DFT results

crystal  symmetry  functional  result  experiment
PbAgSbS3  P21/c, monoclinic  r²SCAN  distance to the next valence band 0.00 eV  -
MnCaLi3N3  R-3, rhombohedral  HSE06  calculated band gap 2.8 eV  band gap 1.19 eV (powder, diffuse reflectance)
NpLu6O12  R-3, rhombohedral  r²SCAN  distance to the next valence band of its spin 0.10 eV; distance to the valence top of the other spin 0.13 eV  -
BiK2CsCl6  C2/c, monoclinic  r2SCAN+rVV10  formation energy -1.9 eV/atom  -
NiFrO2  C2/m, monoclinic  HSE06  sizes of the largest moments within atomic spheres (Ni) 0.81 μB  -
Ba2ZnF6  I4/mmm  r²SCAN  shear modulus 30.5 GPa; Young's modulus 79.5 GPa; Poisson ratio 0.30; density 5.56 g/cm³; hydrostatic bulk modulus 66.6 GPa; universal anisotropy index 0.53  -
Al3Ga2Zn2  C2/m, monoclinic  r²SCAN  unscreened plasma energy of free electrons 10.74 eV; least unscreened plasma energy over polarisations 10.29 eV; lowest plasmon 14.61 eV; plasmonic quality −ε1/ε2 at 633 nm 1.7; sunlight absorbed by an opaque piece 10 %; daylight through a 10 nm film 8 %  -
C8H20Br2CoN4O4  P21/c, monoclinic  r2SCAN+rVV10  electron density of states mass 16 m_e; effective density of conduction states at 300 K 1.6e+21 per cm³; distance to the next conduction band of its spin 1.32 eV; hole density of states mass 20 m_e; effective density of valence states at 300 K 2.2e+21 per cm³; distance to the next valence band of its spin 0.00 eV  -
Mg(IO3)2·4H2O  P21/c  r2SCAN+rVV10  distance to the next valence band 0.00 eV  -
BaSrAs4  Pm  r2SCAN+rVV10  interband ε2 (0.5 eV) 12; interband ε2 (0.75 eV) 7.6; interband ε2 (1 eV) 6.3; interband ε2 (1.25 eV) 6.7; interband ε2 (1.5 eV) 9.8; interband ε2 (2 eV) 8.5  -
VFeRu3  P-1  r²SCAN  mean Bader basin volume (V) 9.4 Å³; mean Bader basin volume (Fe) 11.0 Å³; mean Bader basin volume (Ru) 15.1 Å³  -
cubic SnSrO3  -  r²SCAN  shear modulus 102 GPa; Young's modulus 254 GPa; Poisson ratio 0.25; density 6.31 g/cm³; hydrostatic bulk modulus 167 GPa; universal anisotropy index 0.07  SnSrO3 (perovskite, Pnma): density 6.434 g/cm³ (from unit-cell volume)